crystal  space group  case  experiment  method  result
HfZr2Ni4Ge4  Immm  -  -  vdW-DF2  theoretical band gap 0.00 eV
wurtzite zinc sulphide  -  -1.5% biaxial strain in the (11-20) plane  unstrained ZnS (P63mc): volume 19.81 Å³/atom (diffraction)  Stillinger-Weber (force field)  volume 19.5 Å³ per atom
zinc tin sulfide (ZnSnS)  Cmcm  at 1 GPa  -  OFR2  density of states within about 0.2 eV of the Fermi level 0.253 states/eV per atom
In2CaF4  I4/mmm  -  -  evGW0@r²SCAN  theoretical smallest direct gap 3.590 eV; median energy of the optical transitions 4.962 eV